Simulation summary

With r²SCAN, we obtain for Sr4Ti3O10 in I4/mmm (remark: without LO-TO splitting) a maximum zone-center phonon frequency (no LO-TO splitting) of 737 cm-1.

Calculations on GeBi2Te4 in R-3m with r2SCAN+rVV10 (remark: without LO-TO splitting) yield a maximum zone-center phonon frequency (no LO-TO splitting) of 153 cm-1. When it is measured, the highest zone-centre phonon is 159.8 cm⁻¹ (single crystal, 4 K, Raman scattering).

With rVV10, we obtain for montroydite (HgO) in Pnma (+1.12% shear strain between [100] and [001]) (remark: without LO-TO splitting) a maximum zone-center phonon frequency (no LO-TO splitting) of 534 cm-1.

Calculations on SrVNiAs2 in I-4m2 with MACE-MPA-0 (machine-learned potential) (remark: without LO-TO splitting) yield a maximum zone-center phonon frequency (no LO-TO splitting) of 243 cm-1.

With PBEsol, we obtain for Ti2La2O7 in C2/m (remark: without LO-TO splitting) a maximum zone-center phonon frequency (no LO-TO splitting) of 835 cm-1.

Calculations on Ga2In2SSe3 in Pm ((001)-plane biaxial strain: -3%) with rVV10 (remark: without LO-TO splitting) yield a maximum zone-center phonon frequency (no LO-TO splitting) of 295 cm-1.

Calculations on TiV2SiC4 in P3m1 (in the Ta2TiSiC4 lattice) with HSE06 (remark: without LO-TO splitting) yield a maximum zone-center phonon frequency (no LO-TO splitting) of 667 cm-1.

Calculations on Ir2Ni4In2BC in I4/mmm with PBEsol (remark: without LO-TO splitting) yield a maximum zone-center phonon frequency (no LO-TO splitting) of 860 cm-1.

With PET-OMat-S (machine-learned potential), we obtain for InCu2Ba2 in Immm (remark: doubtful: it relaxed to a cell whose proportions differ from the given one's by over 8%; without LO-TO splitting) a maximum zone-center phonon frequency (no LO-TO splitting) of 117 cm-1.

Calculations on Sn2ReHfS8 in C2/m with HSE06 (remark: without LO-TO splitting) yield a maximum zone-center phonon frequency (no LO-TO splitting) of 366 cm-1.

With PBEsol, we obtain for zinc-blende AlAs (external pressure of 4.5 GPa) (remark: without LO-TO splitting) a maximum zone-center phonon frequency (no LO-TO splitting) of 377 cm-1. Measurements on AlAs (zinc blende, F-43m) at ambient pressure find a highest zone-centre phonon of 363 cm⁻¹ (Raman).

Calculations on SnZnO3 in Amm2 (in the ZnGeO3 lattice) with MACE-MPA-0 (machine-learned potential) (remark: without LO-TO splitting) yield a maximum zone-center phonon frequency (no LO-TO splitting) of 793 cm-1.